DFT-PBEsol gives Ta4V2Si5 (space group C2/c) a DOS near E_F (about ±0.4 eV) of 0.544 states/eV per atom.
DFT-PBEsol gives ZnSnF6 (space group R-3) a heat of formation of -2.43 eV per atom.
r2SCAN+SOC predicts that Lu substituting for La (next to 12 La) in La7Zr (space group Fm-3m) (1 in 28) has a DOS near E_F (about ±0.4 eV) of 1.462 states/eV per atom.
DFT-HSE06 predicts that P substituting for Ge in Ca₂GaGeAs (space group P2₁/m, #11) (1-in-6 replacement) has a ΔE_sub of -0.35 eV.
DFT-r2SCAN predicts that B substituting for Cu in stannite Cu₂ZnGeS₄ (space group I-42m, #121) (1-in-8 replacement) has a cell length a of 5.297 angstrom, a unit cell dimension c of 10.58 angstrom, an average bond length at the dopant site (4 nearest neighbors) of 1.979 angstrom and a relative change in mean atomic volume of 0.241 %.
WC gives Pb substituting for Al (next to 6 Al and 6 Co) in Co2Al5 (space group P63/mmc) (1 in 20) (remark: doubtful: it includes the strain energy of another functional's geometry) a ΔE_sub of 3.26 eV.
DFT-HSE06 gives a (1 0 0)-oriented surface of InGaWO₆ (space group P-42₁m, #113) (d_slab = 4.7 Å) a surface energy σ of 0.86 J/m^2.
SG4 predicts that a neutral N antisite on the C site (next to 3 Ti and 3 W) in Ti₄WC₄N (space group R-3m, #166) (40-site supercell, all Δμ = 0 relative to the elemental phases) (remark: doubtful: it includes the strain energy of another functional's geometry) has a formation energy of -1.27 eV.
DFT-PBEsol predicts that the (100) surface of RhCo2 (space group P4/nmm) (6.5 Å film) has a WF of 4.57 eV.
DFT-r2SCAN predicts that a (1 1 0)-oriented surface of VTaNbC₃ (space group I4mm, #107) (d_slab = 8.7 Å) has a surface energy σ of 1.49 J/m^2.
rev-vdW-DF2 predicts that In substituting for Pt (next to 6 Se) in PtSeTe (space group C2/m, #12) (25% In substitution) has a DOS near E_F (about ±0.4 eV) of 0.349 states/eV per atom.
DFT-PBEsol gives TiVS₂ (space group P-31m, #162) a DOS near E_F (about ±0.4 eV) of 0.699 states/eV per atom.
vdW-DF-cx gives the (110) surface of Mo2RhNi (space group Pmmm) (4.4 Å film) (remark: doubtful: it includes the strain energy of another functional's geometry) a surface energy σ of 2.86 J/m^2.
DFT-r2SCAN gives NaAlP2S6 (space group Fdd2) a cell length a of 8.202 angstrom, a unit cell dimension b of 11.03 angstrom and a unit cell dimension c of 20.85 angstrom. As measured, NaAlP2S6 (Fdd2) has a = 8.04, b = 10.945, c = 20.88 Å (on the paper's own axes).
SCAN+rVV10 gives the (010) surface of Ba6PtS5 (space group C2/m) (20.1 Å film) an ionization potential (IP) of 4.11 eV.
rVV10 gives a neutral Se vacancy (site 1 of 6) in TaPt₃Se₆Te₂ (space group P3m1, #156) (calculated in a cell of 36 atoms) a DOS near E_F (about ±0.4 eV) of 0.412 states/eV per atom.
DFT-PBEsol predicts that MnFe2Ni3 (space group P4/mmm) has a DOS near E_F (about ±0.4 eV) of 1.055 states/eV per atom, a DOS spin polarization near E_F of 7.55 %, a Voigt–Reuss–Hill shear modulus of 113.8 GPa, an E_VRH of 290.4 GPa, a C11 of 412.4 GPa and a C12 of 55.53 GPa.
WC predicts that Ta substituting for W in WMo2Cr (space group P4mm) (1 in 8) (remark: doubtful: it includes the strain energy of another functional's geometry) has a ΔE_sub of -0.47 eV.
MS0 gives In substituting for Ge (site 3 of 3) in K2Cu3Ge5O14 (space group P-1) (1 in 5) a net spin magnetization integrated over the cell of 2 μB and a highest spin moment of any atom of 0.670 μB.
DFT-HSE06 gives Sc₆Te₃S₂ (space group C2, #5) a computed energy band gap of 0.00 eV.
HISS predicts that a neutral Cu vacancy in Pt₅Cu₃ (space group R-3m, #166) (calculated in a cell of 32 atoms) has a DOS near E_F (about ±0.4 eV) of 0.429 states/eV per atom.
DFT-r2SCAN predicts that a neutral La vacancy (3-fold site) in La₈As₅P (space group I-4, #82) (calculated in a cell of 28 atoms) has a DOS near E_F (about ±0.4 eV) of 0.769 states/eV per atom.
SOGGA gives a thin (010)-oriented layer of Ba₂YS₃ (~13 Å thick, indexed on the ordered crystal's axes, outermost S replaced by Te) a WF of 3.36 eV.
DFT (LDA) predicts that a (11-20)-oriented surface of KTlO₂ (space group R-3m, #166) (d_slab = 3.4 Å) has a conduction band minimum below the vacuum level of 3.19 eV.